Calculated properties

formula & symmetry & system & functional & result & lab value \\
\hline
hcp scandium & - & - & r²SCAN+rVV10 & isotropic shear modulus 37.7 GPa; isotropic Young's modulus 93.1 GPa; isotropic Poisson's ratio 0.233; elastic constant C11 111 GPa; elastic constant C12 44.3 GPa; elastic constant C13 21.6 GPa & shear modulus 29.1 GPa (α, close-packed hexagonal, 300 K), Young's modulus 74.4 GPa (hexagonal), Poisson's ratio 0.279 (α), C11 98.6 GPa (single crystal, 300 K), C12 45.7 GPa (α, close-packed hexagonal, single crystal, 300 K), C13 29.4 GPa (295 K, measured values compiled by Hearmon) \\
monoclinic CaCuO$_7$P$_2$ & No. 14 & - & r²SCAN+U & spin moment of Cu 0.75 μB & - \\
tetragonal La$_3$Si$_2$ & No. 127 & r2SCAN-optimized structure & RPA & formation energy -0.64 eV/atom & - \\
CsCl-type RhY & - & - & BLYP & spin moment of Rh 0.00 μB & - \\
spinel zinc manganese oxide & - & - & r²SCAN0 & calculated band gap 4.10 eV & band gap 1.7 eV (spinel, p-type) \\
orthorhombic CsGdHgSe$_3$ & No. 63 & - & PBE+D3 & formation energy -1.26 eV/atom & - \\
orthorhombic YF3 & Pnma & - & HSE06 hybrid DFT & calculated band gap 10.05 eV & - \\
sellaite (magnesium difluoride) & - & - & r²SCANh & calculated least direct gap 9.22 eV & band gap 12.2 eV \\
1T-zirconium(IV) selenide & - & - & revTPSS & volume 26.0 Å³/atom & - \\
gillespite (BaFeO$_{10}$Si$_4$) & - & - & RPBE & magnetic moment 0.25 μB/atom & - \\
orthorhombic Ba$_2$BiInS$_5$ & No. 36 & - & DFT (PBE) & formation energy -1.28 eV/atom & - \\
tetragonal Ca$_{12}$Al$_{14}$O$_{33}$ (dodecacalcium hepta-aluminate) & No. 82 & - & PBE0 & formation energy -3.16 eV/atom & Ca12Al14O33 (mayenite, I-43d): formation enthalpy -19431 kJ/mol (298 K) \\
YbCd6 & I23 & - & HSE06, corrected for spin-orbit coupling & formation energy -0.20 eV/atom & - \\
cubic HoIr & No. 221 & - & DFT (PBEsol) & formation energy -0.82 eV/atom & formation enthalpy -161 kJ/mol, or -0.836 eV/atom (298 K, high temperature calorimetry) \\
orthorhombic iridium monosilicide & - & - & DFT (PBE) & formation energy -0.69 eV/atom & formation enthalpy -128 kJ/mol (298 K) \\
chalcopyrite zinc tin diphosphide & - & - & HSEsol & elastic constant C33 120 GPa; elastic constant C44 57.8 GPa; elastic constant C66 57.2 GPa & - \\